PBEsol gives O-site N (N<sub>O</sub>) (next to 1 Co and 3 Cr) in Cr<sub>4</sub>MgCoO<sub>8</sub> in F-43m (with 12.5% nitrogen) (remark: not the ground state; doubtful: the cell isn't fully relaxed) a net μ<sub>spin</sub> per cell of 10.81 Bohr magnetons and a maximum atom-resolved spin moment of 2.266 Bohr magnetons. PET-OMat-S (machine-learned potential) predicts that Nb<sub>2</sub>FeAlBa<sub>4</sub>O<sub>12</sub> in Amm2 (remark: doubtful) has a modulus of rigidity (Hill average) of 86.82 GPa, a Young's modulus E in the Hill approximation of 214.4 GPa, a highest Γ-point phonon frequency of the simulation cell of 822.2 cm-1, a Ba<sub>2</sub>FeNbO<sub>6</sub>–Ba<sub>2</sub>AlNbO<sub>6</sub> mixing energy (Pmm2 endmembers as reference) of -4.113 meV per atom, a Poisson's ratio from the Hill-averaged bulk and shear moduli of 0.234 and a longitudinal sound velocity v<sub>l</sub> (polycrystalline) of 6.386 km s⁻¹. PBE predicts that the (10-10) face of zirconium nitride in P6<sub>3</sub>/mmc (film thickness 5.5 Å) has a surface energy σ of 1.94 J m⁻². PW91 gives O-site F (F<sub>O</sub>) (6-fold site) in MoCaBa<sub>2</sub>O<sub>6</sub> in I4/m (with 16.7% fluorine) a net μ<sub>spin</sub> per cell of 1 Bohr magnetons and a maximum atom-resolved spin moment of 0.703 Bohr magnetons. PW91 predicts that the (0001) face of hcp silver in P6<sub>3</sub>/mmc (film thickness 9.6 Å) has a surface energy σ of 0.84 J m⁻². Measurements on Ag (Fm-3m) find a mean surface energy of 1.12 J/m² (polycrystal). LDA predicts that the (110) face of aluminum antimonide in F-43m (film thickness 4.4 Å) has an electron affinity χ of 3.98 eV. In the lab, it shows an electron affinity of 3.65 eV (single crystal, (110) face, photoelectric threshold minus gap). PBEsol predicts that the (11-20) face of Sc<sub>2</sub>SeTe<sub>2</sub> in P-6m2 (film thickness 6.5 Å) (remark: doubtful: it includes the strain energy of another functional's geometry) has a surface energy σ of 0.63 J m⁻². PBE predicts that a neutral vacancy on the O sublattice (V<sub>O</sub>) (4-fold site) in ordered In<sub>0.5</sub>Ga<sub>0.5</sub>AlO<sub>3</sub> in R3 (40-site supercell, all Δμ = 0 relative to the elemental phases) has an E<sub>f</sub> of 4.34 eV. HSE06 predicts that a nanosheet of arsenic triselenide has an electron affinity χ of 3.45 eV. PET-MAD-S 1.6 (machine-learned potential) predicts that Ga<sub>2</sub>InBaNaP<sub>4</sub> in P-42m (remark: doubtful: the cell and its end members may not have kept one structure) has a NaBaIn<sub>3</sub>P<sub>4</sub>–NaBaGa<sub>3</sub>P<sub>4</sub> mixing energy (P-43m endmembers as reference) of -15.23 meV per atom. PBEsol gives Li<sub>2</sub>NaSb in P6<sub>3</sub>mc an effective mass of electrons of 0.34 m_0. AM05 gives a neutral O interstitial in Co2Sb in P4/nmm (24-atom cell) a density of states within about 0.4 eV of the Fermi energy of 1.320 states/eV per atom, a spin polarisation in the vicinity of the Fermi level of -33.93 %, a net μ<sub>spin</sub> per cell of 9.557 Bohr magnetons and a maximum atom-resolved spin moment of 0.854 Bohr magnetons. HSEsol predicts that zinc-blende AlP in F-43m has a calculated bandgap energy of 2.21 eV. Experimentally, it has a band gap of 2.43 eV. PET-MAD-S 1.6 (machine-learned potential) predicts that Ta2Nb3N5 in Amm2 has a modulus of rigidity (Hill average) of 211.8 GPa and a Young's modulus E in the Hill approximation of 504.8 GPa. PBE predicts that ordered Cs<sub>0.5</sub>K<sub>0.5</sub>Cl in P4/mmm has a mass density of 2.586 g cm⁻³, an average nearest-neighbor distance ⟨d<sub>NN</sub>⟩ of 3.389 Å, an average distance between K and its 6 nearest neighbours of 3.391 Å and an average distance between Cs and its 6 nearest neighbours of 3.391 Å. r2SCAN predicts that a (10-10) film of InSb (about 12 Å thick, with As for the outermost Sb) has an IP of 5.01 eV. r2SCAN gives Hf6Al2CN in C2/m an average distance between N and its 6 nearest neighbours of 2.250 Å and an average distance between C and its 6 nearest neighbours of 2.263 Å. PBE+D3(BJ) predicts that neutral S on the Se site (S<sub>Se</sub>) (site 1 of 2) in WSSe in P-6m2 (36-site supercell, all Δμ = 0 relative to the elemental phases) has an E<sub>f</sub> of -0.63 eV. LDA predicts that the (010) face of AlGaInAs<sub>3</sub> in Imm2 (film thickness 6.2 Å) has an electron affinity χ of 4.86 eV. PBEsol predicts that a neutral Mg-on-V antisite in MgV2O6 in C2/m (27-atom cell, from the pure elements) (remark: doubtful: it includes the strain energy of another functional's geometry) has an E<sub>f</sub> of 7.33 eV. PBEsol predicts that Cl-site S (S<sub>Cl</sub>) in lithium chloride in R-3m (12.5% S doping, +1% biaxial strain in the (111) plane) has a net μ<sub>spin</sub> per cell of 1 Bohr magnetons and a maximum atom-resolved spin moment of 0.532 Bohr magnetons. r2SCAN gives a neutral vacancy on the Hg sublattice (V<sub>Hg</sub>) (site 2 of 3) in TiHg<sub>4</sub>GeSe<sub>8</sub> in C2 (28-site supercell, all Δμ = 0 relative to the elemental phases) an E<sub>f</sub> of 1.61 eV. optB88-vdW gives face-centered cubic gold a cell volume per atom of 18.0 Å³/atom. As measured, it has a volume of 16.88 Å³/atom (293 K, diffraction). vdW-DF-C09 predicts that WP in P-6m2 has a density of states within about 0.4 eV of the Fermi energy of 0.373 states/eV per atom. PBEsol gives Ni<sub>4</sub>Mn<sub>4</sub>Co<sub>4</sub>CuFe<sub>3</sub> in I4mm a net spin moment of 1.95 Bohr magnetons per atom. PBE gives Sb-site Pb (Pb<sub>Sb</sub>) in Nb<sub>3</sub>Sb in P4<sub>2</sub>/mmc (12.5% Pb doping, -2.4% biaxial strain in the (001) plane) (remark: doubtful) a density of states within about 0.4 eV of the Fermi energy of 0.587 states/eV per atom. LDA predicts that a neutral Zr vacancy (site 3 of 3) in Zr5CN4 in R-3m (30-atom cell, from the pure elements) (remark: doubtful: it includes the strain energy of another functional's geometry) has an E<sub>f</sub> of 6.30 eV. r2SCAN predicts that N-site C (C<sub>N</sub>) (site 1 of 8) in Ge<sub>5</sub>HfN<sub>8</sub> in Pm (substituted fraction x = 1/16) has a calculated maximum gap around the Fermi energy of 1.390 eV and a calculated HOMO-LUMO energy gap ΔE<sub>HL</sub> of 1.390 eV. LDA gives NbTiO<sub>4</sub> in P-42<sub>1</sub>m a calculated bandgap energy of 0.00 eV. SCAN predicts that a nanosheet of antimony trisulfide has an IP of 5.66 eV. PBEsol gives rock-salt cesium fluoride in Fm-3m a cell volume per atom of 26.3 Å³/atom. In the lab, it shows a volume of 27.11 Å³/atom (diffraction). PET-MAD-S 1.6+D3(BJ) (machine-learned potential) predicts that the (0001) face of Sn<sub>2</sub>Mo in P6<sub>2</sub>22 (film thickness 7.4 Å) has a surface energy σ of 1.47 J m⁻².